How well do first-principles methods describe LaPdIn (P-62m)?

### Lattice constant c
| source | value | notes |
|---|---|---|
| lab | 4.135 Å | Fe2P type |
| lab | 4.144 Å | hexagonal ZrNiAl-type, 300 K, powder XRD |
| DFT (PBE) | 4.234 Å | calculated |
| r2SCAN meta-GGA | 4.237 Å | calculated |